DFT-PBEsol run on Cd3 Hg2 Mg1 S6 in P3m1, No. 156, ε_[11-20] = +0.8%, uniaxial finished: energy difference ΔE with respect to the unstrained lattice = 0.233 meV per atom, axial stress under uniaxial loading (tensile positive) = 0.381 GPa
DFT-PBEsol run on Al1 O1 P1 Te3 in P1, No. 1 finished: isotropic aggregate VS = 1.593 km/s, θD from elastic constants = 173.2 K
DFT-PBEsol run on Cd3 Mg1 Se1 Te3 in R3m, No. 160 finished: volume per atom = 32.3 Å³ per atom
DFT-r2SCAN run on Cd1 Fr2 Te2 in Ibam, No. 72 finished: computed band-gap energy = 2.09 eV
HISS run on As1 Ga1 In3 P1 Sb2 in Cm, No. 8, -1.5% biaxial strain parallel to (001), zero out-of-plane strain finished: computed band-gap energy = 0.59 eV
SevenNet-l3i5 (machine-learned potential) run on Co3 Mo1 in Pm-3m, No. 221 finished: volume per atom = 11.6 Å³ per atom [measured: Co3 Mo1 (P63/mmc): volume 11.69 Å³/atom (diffraction)]
HISS run on Au4 Ca1 Sr1 Y2 Zn4 in C2/m, No. 12, biaxially strained by -2.4% in the (001) plane finished: energy difference ΔE with respect to the unstrained lattice = 8.066 meV per atom, avg. in-plane stress (+ = tension) = -2.227 GPa
vdW-DF-cx run on Ag1 Br5 Li4 in R3m, No. 160 finished: volume per atom = 26.8 Å³ per atom